N12-SX run on CaZnSi (space group P6_3/mmc), (0001) biaxial strain, ε = -2.25% finished: density of electronic states g(E) within roughly 0.2 eV on either side of the Fermi level = 0.177 states/eV per atom
DFT-HSE06 run on Zr2AgNi3In2 (space group P-4m2), +3% uniaxial deformation along [001], cell otherwise fixed finished: density of electronic states g(E) within roughly 0.2 eV on either side of the Fermi level = 0.477 states/eV per atom, strain energy per atom = 7.566 meV/atom, uniaxial stress (tension positive) = 4.679 GPa
DFT-PBEsol run on cubic perovskite SRO finished: density of electronic states g(E) within roughly 0.2 eV on either side of the Fermi level = 0.596 states/eV per atom, spin polarisation near the Fermi level = 9.69 %, largest single-site spin moment (m_max) = 0.982 μB [expt.: SrRuO3 (Pnma): ordered moment 1.4 μB (for Ru, neutron powder diffraction)]
vdW-DF-cx run on Nb7Ru (space group I4/mmm) finished: density of electronic states g(E) within roughly 0.2 eV on either side of the Fermi level = 0.792 states/eV per atom
DFT-r2SCAN run on MnCo2Si (space group Fm-3m), using the MnRh2Si cell parameters finished: density of electronic states g(E) within roughly 0.2 eV on either side of the Fermi level = 0.530 states/eV per atom, average vF = 3.881 10⁵ m/s, spin polarisation near the Fermi level = 19.29 %, G_Hill = 59.71 GPa, E_Hill = 139.7 GPa, elastic stiffness c11 = 136.8 GPa
vdW-DF-cx run on Ta3Ru (space group Pm-3n) finished: density of electronic states g(E) within roughly 0.2 eV on either side of the Fermi level = 0.640 states/eV per atom
optB86b-vdW run on Fe3Co4Si (space group I4/mmm) finished: density of electronic states g(E) within roughly 0.2 eV on either side of the Fermi level = 0.822 states/eV per atom, spin polarisation near the Fermi level = -50.94 %, largest single-site spin moment (m_max) = 2.649 μB
DFT-r2SCAN run on Ti2VW3 (space group P4/mmm) finished: density of electronic states g(E) within roughly 0.2 eV on either side of the Fermi level = 1.339 states/eV per atom